Computed values

At the DFT (r2SCAN) level, ordered Hf₂Ta₀.₅Nb₀.₅C₃ (No. 12) shows a ΔH_f of -1.03 eV per atom.
According to DFT (r2SCAN), TiCuAl₂ intermetallic (No. 123) has a θ_D from elastic constants of 567.4 K.
According to DFT (LDA), β-PbO2 (P42/mnm) (-0.75% uniaxial strain along [100]) has a lowest Γ-point phonon frequency excluding acoustic modes (imaginary reported as negative) of -52.80 cm^-1.
According to DFT-PBEsol, VRu₃ intermetallic (No. 194) has a N(E) within ~0.2 eV of E_F of 1.363 states/eV per atom.
At the GFN1-xTB (tight binding) level, ordered In₀.₈Al₀.₂P (No. 119) (remark: without LO-TO splitting) shows a highest Γ-point phonon frequency of 366 cm^-1.
According to DFT (r2SCAN), Co2NiIn2 (R3m) has a ΔH_f of 0.16 eV per atom.
According to DFT (LDA), ordered In₀.₂₅Ga₀.₇₅Sb₀.₇₅As₀.₂₅ (No. 8) has a ΔH_f of -0.13 eV per atom.
At the DFT (r2SCAN) level, GeS₂ (germanium(IV) sulfide) (No. 122) (+2.4% [110] uniaxial strain) shows a volume per atom of 24.4 Å^3/atom. Experiment gives unstrained GeS2 (I-42d) a volume of 22.88 Å³/atom (diffraction).
At the DFT-PBEsol level, TiNbMoAl (P4mm) shows a N(E) within ~0.2 eV of E_F of 0.484 states/eV per atom, a Fermi-surface average of v_F of 3.043 10⁵ m/s, a modulus of rigidity (Hill average) of 75.54 GPa, a polycrystalline Young's modulus (Hill) of 196.4 GPa, a C11 of 275.5 GPa and a C12 of 115.0 GPa.
At the hybrid DFT (HSE06) level, Al₄BNP₄ (No. 160) shows a calculated band-gap energy of 1.24 eV.
According to MACE-MPA-0 (machine-learned potential), CuIrNi2Al4 (Pmm2) has a ΔH_f of -0.62 eV per atom.
At the HISS level, Co₃Si (cobalt silicide) (No. 221) (+0.75% (111) biaxial strain) shows a calculated band-gap energy of 0.00 eV. Experimentally, unstrained Co3Si (phase not stated) has a band gap of 0 eV (metallic, no gap).